{"compound": "Bi1 Hf2 Sb1 Ti2", "space_group": "I4mm", "method": "HISS", "computed band gap [eV]": 0.00}
{"compound": "F8 Ga2 Ti1", "space_group": "C2/m", "method": "r2SCAN+SOC", "computed band gap [eV]": 2.48}
{"compound": "In1 Ti4", "system": "thin (010)-oriented layer, about 8 Å thick ({001} on the underlying tetragonal axes)", "method": "HSE06 hybrid DFT", "computed band gap [eV]": 0.00}
{"compound": "Ag1 Al1 S2", "space_group": "P3m1", "measured": "Ag1 Al1 S2 (I-42d): band gap 3.13 eV (single crystal, room-temperature gap)", "method": "DFT (PBEsol)", "computed band gap [eV]": 1.77}
{"compound": "Ge2 S8 Si1 Sn1", "space_group": "P2", "method": "HSE06 hybrid DFT", "computed band gap [eV]": 3.65}
{"compound": "Ag2 Au5 In3(001)", "space_group": "C2/c", "system": "10.3 Å film", "method": "HSE06 hybrid DFT", "computed band gap [eV]": 0.00}
{"compound": "Sn3GeS4Se4", "space_group": "Pm", "system": "sheet, 1 layer", "method": "HSE06+D3", "computed band gap [eV]": 1.29}
{"compound": "Ga1 K1", "space_group": "Pnma", "method": "r2SCAN meta-GGA", "computed band gap [eV]": 0.00}
{"compound": "Ca1 Cu1 Ru1 Si2", "system": "thin (100)-oriented layer, about 8 Å thick, with Mg for the outermost Ca", "method": "r2SCAN meta-GGA", "computed band gap [eV]": 0.00}
{"compound": "Pd3 V4", "space_group": "P6/mmm", "method": "DFT (PBEsol)", "computed band gap [eV]": 0.00}
{"compound": "Cu2 La2 O5(100)", "space_group": "Pbam", "system": "8.1 Å film", "method": "HSE06 hybrid DFT", "computed band gap [eV]": 0.00}
{"compound": "avogadrite (KBF4)", "space_group": "Pnma", "system": "(001) surface, 10.5 Å film", "method": "HSE06 hybrid DFT", "computed band gap [eV]": 9.57}
{"compound": "Sn1 Zr8(110)", "space_group": "I4/mmm", "system": "13.6 Å film", "method": "HISS", "computed band gap [eV]": 0.00}
{"compound": "Br2 Cl3 Cs2 Hg2 I1", "space_group": "Pm", "method": "GAM", "computed band gap [eV]": 2.22}
{"compound": "Al3 As2 Ga3 N1 P3", "space_group": "Pm", "method": "DFT-LDA", "computed band gap [eV]": 0.00}
{"compound": "Bi3 Cu1 Ge1 Se7", "space_group": "P6_3", "method": "HSE06 hybrid DFT", "computed band gap [eV]": 1.86}